DFT results

[r2SCAN] C14 ZrAl2 [P63/mmc], (10-10) surface, 13.7 Å film: surface energy = 1.79 J m-2
[PBEsol] As1 Ca1 Sb1 Zn2 [P3m1, no. 156]: density of electronic states g(E) within roughly 0.4 eV on either side of the Fermi level = 0.059 states/eV per atom
[LDA] β-iron monoboride(001) [Pnma, no. 62], t_film = 4.0 Å: net magnetization = 0.95 μ_B/atom
[PBEsol] NiAs-type nickel bismuthide(10-10), t_film = 3.6 Å: mean nearest-neighbour (NN) spacing = 2.611 Å, slab thickness d between the centres of the outermost atoms = 2.072 Å, shortest nearest-neighbor distance = 2.585 Å
[PBEsol] Br3 Cs1 Zr1(10-10) [P6_3/mmc, no. 194], t_film = 13.8 Å: density of electronic states g(E) within roughly 0.2 eV on either side of the Fermi level = 0.504 states/eV per atom
[r2SCAN] alpha-cristobalite silica(001) [P4_12_12, no. 92], t_film = 7.0 Å: computed bandgap = 4.15 eV [measured: bulk SiO2 (quartz, P3121): band gap = 9.0 eV (approximate)]
[LAK] C1 Li1(100) [Immm, no. 71], t_film = 7.3 Å (remark: doubtful: it includes the strain energy of another functional's geometry): surface energy = 0.58 J m-2
[LDA] CsRb2TaO8 [I-42m]: volume per atom = 16.1 A^3/atom
[PBEsol] Bi3 Sb1 [R3m, no. 160], Ge atom occupying a Sb lattice site, doped with 14.3% germanium and biaxially strained by +1.5% in the (0001) plane: a = 4.546 Å, length of lattice vector c = 22.56 Å, average bond length at the dopant site (6 nearest neighbors) = 3.077 Å, change in average atomic volume = -0.231 %
[PBE] Hf4PtCd [C2/m], (100) surface, 17.3 Å film: density of electronic states g(E) within roughly 0.2 eV on either side of the Fermi level = 1.016 states/eV per atom
[LDA] B1 Ga1 P2(11-20) [P3m1, no. 156], t_film = 7.0 Å (remark: doubtful: it includes the strain energy of another functional's geometry): surface energy = 0.75 J m-2
[vdW-DF-cx] RuNiAl2 [P4/mmm] (remark: doubtful: it includes the strain energy of another functional's geometry): formation energy per atom = -0.67 eV/atom
[HSE06+D3(BJ)] CuPt-ordered In2SbAs(11-20), t_film = 9.1 Å: computed bandgap = 1.21 eV [measured: InAs0.50Sb0.50 (alloy, zinc blende, F-43m): band gap = 0.11 eV (film, 5 K, magneto-infrared transmission)]
[SevenNet-l3i5 (machine-learned potential)] Pd1 Se1 Te1 [P3m1, no. 156]: formation energy per atom = -0.31 eV/atom
[r2SCAN] cesium calcium bromide (CsCaBr3) [P6_3/mmc, no. 194], (10-10) surface plane, t_film = 13.4 Å: electron affinity χ = 1.46 eV
[LDA] alpha-germanium selenide: computed lowest direct band-gap energy E_dir = 0.789 eV [measured: smallest direct gap = 1.15 eV (single crystal, room-temperature absorption)]
[PET-OMAD-S (machine-learned potential)] β-silicon nitride(0001), t_film = 7.3 Å: surface energy = 2.83 J m-2 [measured: Si3N4 (phase not stated): mean surface energy = 1.8 J/m² (clean powder)]
[HSEsol] Ba1 H4 Sr1 [P4/mmm, no. 123]: computed bandgap = 1.37 eV
[SevenNet-l3i5 (machine-learned potential)] In1 O7 Si2 Y1 [C2, no. 5]: arithmetic mean of the Voigt and Reuss shear moduli = 57.38 GPa, VRH-averaged elastic modulus E = 151.2 GPa, largest normal-mode wavenumber at the simulation cell's Brillouin-zone center = 1045 cm-1, alloy formation enthalpy from the C2/m parent compounds In2Si2O7 and Y2Si2O7 = 6.314 meV/atom
[PBE+D3(BJ)] S1 Se1 Si1 [P3m1, no. 156], sheet, 3 monolayers: cleavage energy E_cl = 0.40 J m-2
[r2SCAN] Al3 In3 N8 Y2 [Cmm2, no. 35]: formation energy per atom = -0.95 eV/atom
[HSE06+D3(BJ)-ATM] Ge1 O8 Si2 Sn1 [Pm, no. 6]: computed bandgap = 3.85 eV
[HSE03] α-hafnium nitride chloride, sheet, 2 monolayers: computed bandgap = 3.05 eV [measured: bulk HfNCl (β, R-3m): band gap = 3.5 eV (indirect, approximate)]
[HSE06] SnSi5 [Imm2], (010) surface, 5.9 Å film, hydrogen-capped: electron affinity χ = 2.93 eV
[PET-OMat-S (machine-learned potential)] Ge1 Si1 [P1, no. 1], In atom occupying a Si lattice site (site 5 of 5), 1/15 substitution: substitutional energy = 0.77 eV
[r2SCAN+D3(BJ)] Mo1 Re1 S3 Se1 [Pm, no. 6]: average spacing between neighboring layers = 6.242 Å
[WC] Al1 Ga1 Mn2 Sn2 [P4mm, no. 99], neutral Sn-site vacancy (next to 4 Al, 1 Ga and 4 Mn), 24-atom supercell, referenced to the pure elements (remark: doubtful: it includes the strain energy of another functional's geometry): formation energy = 2.43 eV
[PBE+D3(BJ)] Ga1 In1 Se2 [R3m, no. 160], biaxially strained by +2% in the ordered crystal's own (0001) plane: a = 3.971 Å, length of lattice vector c = 24.03 Å
[r2SCAN] TaNbN2 [P-6m2], neutral N vacancy, 48-atom cell: average nearest-neighbor outward relaxation at the defect site = -0.005 Å, maximum atomic displacement in the host lattice = 0.047 Å
[PET-OMAD-S (machine-learned potential)] hafnium ditelluride (HfTe2) [P-3m1, no. 164] (remark: doubtful: it includes the strain energy of another functional's geometry): formation energy per atom = -0.83 eV/atom
[PBEsol] zincblende indium bismuthide(110), t_film = 11.8 Å: electron affinity χ = 4.10 eV
[HSE06+D3(BJ)] β-germanium nitride(0001) [P6_3/m, no. 176], t_film = 7.8 Å: electron affinity χ = 4.95 eV